DFT-PBEsol run on In4Al2P3As3 (Pmm2) finished: formation energy = -0.3 eV/atom
SevenNet-0+D3(BJ) (machine-learned potential) run on strontium hafnium tin oxide (Sr₂HfSnO₆) (C2/m) finished: formation energy = -3.0 eV/atom
DFT-r2SCAN run on Ni4O5 (Cmcm) (remark: doubtful) finished: formation energy = -1.0 eV/atom
DFT (LDA) run on Ge₂N₂O (Imm2) finished: formation energy = -0.8 eV/atom
DFT (LDA) run on scandium indium nitride (ScInN₂) (I4₁/amd) finished: formation energy = -1.1 eV/atom
DFT-PBE run on calcium lead fluoride (Ca₃PbF₈) (Cmmm) finished: formation energy = -3.5 eV/atom
DFT (LDA) run on titanium niobium oxide (TiNbO₄) (Cmmm) (remark: doubtful: it includes the strain energy of another functional's geometry) finished: formation energy = -3.2 eV/atom
DFT (LDA) run on HfMoCN (P3m1) finished: formation energy = -0.9 eV/atom
MACE-MPA-0 (machine-learned potential) run on GeO₂ (P3̄m1) (remark: doubtful: it includes the strain energy of another functional's geometry) finished: formation energy = -1.7 eV/atom; vs observed: GeO2 (phase not stated): formation enthalpy = -554.8 kJ/mol (298 K)
PET-OMat-S (machine-learned potential) run on hafnium niobium nitride (HfNb₆N₇) (R3̄m) finished: formation energy = -1.0 eV/atom
PBE+U run on Eu₂CuHg₈ intermetallic (P4/mmm) finished: formation energy = -0.3 eV/atom
DFT (LDA) run on YTaBr₇Cl (P1) (remark: doubtful: it includes the strain energy of another functional's geometry) finished: formation energy = -1.6 eV/atom
DFT-PBE run on Pt₃Ni₂Ge₂Si₃ (Cmmm) (remark: doubtful: it includes the strain energy of another functional's geometry) finished: formation energy = -0.2 eV/atom
DFT (LDA) run on TaNbTe4 (P-3m1) (remark: doubtful: it includes the strain energy of another functional's geometry) finished: formation energy = -0.4 eV/atom
revTPSS run on CeRhHg₂In₃ intermetallic (P4̄m2) (remark: doubtful: it includes the strain energy of another functional's geometry) finished: formation energy = -0.3 eV/atom
PET-OMat-S (machine-learned potential) run on SbBP₂ (P4̄m2) finished: formation energy = 0.2 eV/atom
DFT-PBEsol run on lead titanium niobium oxide (PbTi₂NbO₆) (P4/mmm) (remark: doubtful: it includes the strain energy of another functional's geometry) finished: formation energy = -2.3 eV/atom
DFT-PBEsol run on lithium manganese molybdenum oxide (Li₂MnMo₃O₈) (P6₃mc) (remark: doubtful: it includes the strain energy of another functional's geometry) finished: formation energy = -2.2 eV/atom
DFT (LDA) run on AlBNAs (P6̄m2) finished: formation energy = -0.3 eV/atom
PW91 run on AlBP₂ (R3m) finished: formation energy = -0.3 eV/atom
DFT-r2SCAN run on Ta3VO10 (Amm2) finished: formation energy = -2.8 eV/atom
DFT-PBEsol run on B20 NiSi (P213) (remark: doubtful: it includes the strain energy of another functional's geometry) finished: formation energy = -0.5 eV/atom; vs observed: NiSi (Pnma): formation enthalpy = -86.3 kJ/mol
MACE-MPA-0+D3(BJ) (machine-learned potential) run on SiSSe (P3m1) finished: formation energy = -0.5 eV/atom
DFT-PBEsol run on HfSi (Cmmm) (remark: doubtful: it includes the strain energy of another functional's geometry) finished: formation energy = -0.5 eV/atom; vs observed: HfSi (Pnma): formation enthalpy = -0.737 eV/atom (298 K, listed as formation energy)